Simulation summary

| Compound | Symmetry | System | Functional | Remark | Result | lab value |
|---|---|---|---|---|---|---|
| Ti3MoSi4 | Pmmm | -1.5% biaxial strain in the (010) plane | DFT (PBEsol) | - | maximum first-shell bond length around silicon 2.881 angstrom; lattice strain Δd/d_0 of the (010) planes 1.920 % | - |
| In2SbAs | P-4m2 | (001) in-plane biaxial strain of +1% | DFT (PBEsol) | - | E_strain 0.886 meV/atom; average in-plane stress (tensile positive) 0.567 GPa | - |
| Hf2Nb3N5 | I4/mmm | - | SevenNet-0 (machine-learned potential) | - | elastic modulus C44 68.29 GPa; Poisson's ratio (Voigt–Reuss–Hill average) 0.344; longitudinal sound velocity v_l (polycrystalline) 6.439 km s⁻¹; transverse acoustic velocity v_T in polycrystalline form 3.144 km s⁻¹; Debye temperature from elastic constants 467.4 K | - |
| FeNiB2 | Pmn21 | (001) in-plane biaxial strain of +2% | DFT-LDA | - | E_strain 9.780 meV/atom; average in-plane stress (tensile positive) 10.07 GPa | - |
| W3Re | Immm | -1.6% uniaxial strain along [010] | SCAN | - | calculated band-gap energy 0.00 eV | unstrained W3Re (A15, Pm-3n): band gap = 0 eV (a metal, no gap) |
| Ti | Im-3m | - | AM05 | doubtful: the cell is unstable against strain in DFT | elastic modulus C11 106.2 GPa; elastic modulus C12 120.8 GPa; elastic modulus C44 44.84 GPa | - |
| LiCuIBr | R3m | - | DFT (PBE) | without LO-TO splitting | top zone-centre optical mode 332 cm-1 | - |
| TaNbVN3 | P-6m2 | P-6m2 order with 0% unlike pairs | PET-OMat-S (machine-learned potential) | - | energy relative to the P3m1 ordering 0.589 meV/atom | - |
| Mn2Pt3Ni3 | P4mm | +2% uniaxial deformation along [100] | DFT (PBEsol) | - | cell length c 7.180 angstrom; crystal density 14.11 g/cm3; nearest-neighbor distance averaged over all atoms 2.519 angstrom; shortest Mn–neighbor distance in the first coordination shell 2.458 angstrom; maximum first-shell bond length around manganese 2.775 angstrom; strain averaged over the two transverse directions -0.735 % | - |
| Nb2CrB2 | P4/mbm | - | r2SCAN meta-GGA | - | formation enthalpy -0.66 eV/atom | - |
| rock-salt YSb | Fm-3m | - | DFT (PBE) | - | crystal density 5.858 g/cm3; nearest-neighbor distance averaged over all atoms 3.102 angstrom; cell parameter a 6.205 angstrom; ⟨d⟩ from the Sb site to its 6 NNs 3.102 angstrom | density = 5.97 g/cm³ (298 K), a = 6.165 Å (single crystal, 293 K, single-crystal X-ray diffraction) |
| Cu4AlVO8 | P2/m | - | DFT (PBE) | - | formation enthalpy -1.25 eV/atom | - |
| MoPO5 | P4/n | - | DFT (PBEsol) | - | hole effective mass m_h* harmonically averaged over directions 4.879 m_0; largest atomic spin magnetic moment 0.816 Bohr magnetons | - |
| InGa2SbAs2 | P3m1 | - | PET-OMAD-S (machine-learned potential) | without LO-TO splitting | top zone-centre optical mode 243 cm-1 | - |
| LaYAl2O6 | I-42m | (001) in-plane biaxial strain of -1.5% | SevenNet-0 (machine-learned potential) | - | average volume per atom 10.6 Å³ per atom | - |
| ScSb3STe5 | R3m | - | DFT-LDA | - | electron effective mass 0.20 m_0 | - |